Simulation summary

Crystal & Symmetry & Case & Functional & Remark & Result & expt. \\
\hline
D022 TaAl3 & I4/mmm & Sb substituting for Al (site 1 of 2), 1 in 27 & OFR2 & doubtful: it includes the strain energy of another functional's geometry & ΔE_sub 2.33 eV & - \\
γ-Ba4Ta2O9 & No. 176 & Ru substitutional on Ta, substitution level 1/4 & DFT (r2SCAN) & - & total spin magnetic moment of the cell 3 μ_B & - \\
Sc2RhZn intermetallic & No. 225 & (110) face, 9.2 Å thick layer & DFT (r2SCAN) & - & density of states within about 0.2 eV of the Fermi energy 0.829 states/eV per atom & - \\
ZrNi2Cu intermetallic & No. 139 & neutral Zr antisite on the Ni site, 32-atom cell, μi = μi(pure element) & DFT (r2SCAN) & - & E_form 2.04 eV & - \\
zinc tin selenide (Zn2SnSe4) & No. 111 & - & SOGGA11 & - & E_f -0.42 eV/atom & - \\
ScCo2Sn intermetallic & No. 123 & - & DFT (r2SCAN) & - & density of states within about 0.4 eV of the Fermi energy 0.326 states/eV per atom; spin polarisation of the electronic states near the Fermi level 26.03 %; GH 78.91 GPa; Young's modulus (Voigt–Reuss–Hill average) 198.2 GPa; single-crystal elastic constant C11 244.6 GPa; single-crystal elastic constant C12 79.14 GPa & - \\
lanthanum iridium nickel antimonide (La2IrNi4Sb3) & No. 115 & - & HISS & - & density of states within about 0.4 eV of the Fermi energy 0.576 states/eV per atom & - \\
Ti6V2FePt3N3 & No. 12 & - & MACE-MPA-0 (machine-learned potential) & - & incompressibility 198 GPa & - \\
GaAlAsSb & P1 & neutral As-on-Al antisite (site 1 of 3), 36-atom cell & DFT (r2SCAN) & - & mean outward displacement of first-shell atoms from the defect site 0.131 Å; maximum displacement of a host atom from its unrelaxed position 0.213 Å & - \\
fergusonite-type EuTaO4 & - & Cl substitutional on O (3-fold site), substitution level 1/16 & hybrid DFT (HSE06) & - & density of states within about 0.4 eV of the Fermi energy 0.217 states/eV per atom; spin polarisation of the electronic states near the Fermi level 100 %; total spin magnetic moment of the cell 25 μ_B; maximum local spin moment 6.294 μ_B & - \\
RuPtZnAl & F-43m & (110) surface, 4.2 Å film & hybrid DFT (HSE06) & - & computed band-gap energy 0.00 eV & - \\
indium gallium nitride (InGaN2) & No. 115 & - & r²SCAN+D4+SOC & - & computed maximum bandgap in the neighbourhood of the Fermi energy 0.665 eV; computed HOMO-LUMO energy gap ΔEHL 0.665 eV & In0.5Ga0.5N (alloy, wurtzite, P63mc): band gap 1.75 eV (film, 295 K, optical absorption) \\